| Compound | Space group | System | Functional | Remark | Result | observed |
|---|---|---|---|---|---|---|
| HfZr2TiO8 | I-4, tetragonal | neutral zirconium-site vacancy (4-fold site), 24-atom supercell | HSEsol | - | theoretical largest energy gap near the Fermi level 2.627 eV; theoretical E_gap (HOMO-LUMO) 1.450 eV; net spin magnetization integrated over the cell 4 μB; max. atomic spin moment m_s 0.643 μB | - |
| Cu2CdSiSe4 | I-4, tetragonal | manganese at the copper position (site 2 of 2), 12.5% Mn-doped | LDA | doubtful: the moment doesn't fit the electron count, so bands are partly filled on this k-mesh | theoretical largest energy gap near the Fermi level 0.385 eV; theoretical E_gap (HOMO-LUMO) 0.000 eV | - |
| gamma-HMnO2 | P21/c, monoclinic | zinc at the manganese position, 25% Zn-doped | GGA-PBE | not the ground state; doubtful: the moment doesn't fit the electron count, so bands are partly filled on this k-mesh | theoretical largest energy gap near the Fermi level 0.474 eV; theoretical E_gap (HOMO-LUMO) 0.000 eV | - |
| Ge3Si | P3m1, trigonal | - | HSE | - | theoretical largest energy gap near the Fermi level 0.832 eV; theoretical E_gap (HOMO-LUMO) 0.832 eV | - |
| MgZnO2 | P4/mmm, tetragonal | nitrogen at the oxygen position (next to 4 Mg and 2 Zn), 1 of 16 replaced | revPBE+U | - | theoretical largest energy gap near the Fermi level 1.004 eV; theoretical E_gap (HOMO-LUMO) 0.184 eV | MgZnO2 (alloy, P63mc): band gap 4.5 eV (film) |
| GaAl2P2As | P1, triclinic | - | HSE06@PBE | - | theoretical largest energy gap near the Fermi level 2.330 eV; theoretical E_gap (HOMO-LUMO) 2.330 eV | - |
| BaCd2P2 | P-3m1, trigonal | neutral barium-site vacancy, 30-atom supercell | GGA-PBE | - | theoretical largest energy gap near the Fermi level 0.784 eV; theoretical E_gap (HOMO-LUMO) 0.000 eV | undoped BaCd2P2 (P-3m1): band gap 1.46 eV (powder, photoluminescence) |
| InGaAl4N6 | Cm, monoclinic | - | GGA-PBEsol | - | theoretical largest energy gap near the Fermi level 2.270 eV; theoretical E_gap (HOMO-LUMO) 2.270 eV | - |